First-principles data

[DD-PBE0] AlSiS [R-3m], +1.5% biaxial strain in the (0001) plane: calculated bandgap energy = 1.92 eV
[B3LYP+SOC] CdIn2GeSbAs3 [Cm], -0.75% uniaxial strain along [010]: calculated bandgap energy = 0.40 eV
[DFT-LDA] CaSnTi2O6 [Amm2]: aggregate shear-wave velocity VS = 3.237 km s⁻¹, Debye characteristic temperature from elastic data = 468.1 K
[MS1] Mg5Se2Te3 [R3m]: conduction-band effective mass = 0.24 m₀
[HISS+SOC] CaB2S4 [Cccm] (remark: doubtful): harmonic mean of the directional hole effective masses = 0.597 m₀
[PBEsol+U] Sr2LaFeO6 [Fm-3m] (remark: not the ground state; doubtful): harmonic mean of the directional hole effective masses = 1.809 m₀
[r²SCAN] ScBiO3 [Cc]: calculated bandgap energy = 3.23 eV
[PET-OMAD-S (machine-learned potential)] FeB-type HfSi [Pnma], at 2.5 GPa: atomic volume = 16.4 A^3/atom; vs lab value: HfSi (Pnma) at ambient pressure: volume = 16.97 Å³/atom (diffraction)
[optB88-vdW] MnFeInGa [Pmmm], -3% biaxial strain in the (010) plane: atomic volume = 14.4 A^3/atom
[r²SCAN] InGa2AlAs4 [C2/m]: atomic volume = 20.0 A^3/atom
[evGW0@r2SCAN] scandium fluoride (ScF3) [Pm-3m]: calculated bandgap energy = 12.43 eV
[MACE-MPA-0 (machine-learned potential)] Ti5Pd [Cmmm], +2% uniaxial strain along [100]: total energy per atom referenced to zero strain = 1.641 meV per atom, uniaxial stress (+ tensile, − compressive) = 1.635 GPa
[PBEsol+SOC] inverse spinel ferroferric oxide, +3% uniaxial strain along [001]: D(E) averaged from about 0.4 eV below to about 0.4 eV above EF = 1.072 states/eV per atom, largest single-site spin moment (m_max) = 3.770 μ_B, max. abs. orbital moment on a single atom = 0.062 μ_B; vs lab value: unstrained Fe3O4 (Fd-3m): ordered moment = 3.82 μB (for Fe, A site, polarized neutron diffraction)
[r²SCAN] HfZrMoPd [P4mm]: room-temperature resistivity = 20.1 μΩ cm
[HSE] Na2WOCl5 [I4mm]: atomic volume = 27.8 A^3/atom
[r²SCAN] Li6PO5Br [F-43m], on the lattice of Li6PO5Cl: mean NN distance = 1.847 Å, mean distance d_avg of the 12 nearest atoms from the Br site = 2.905 Å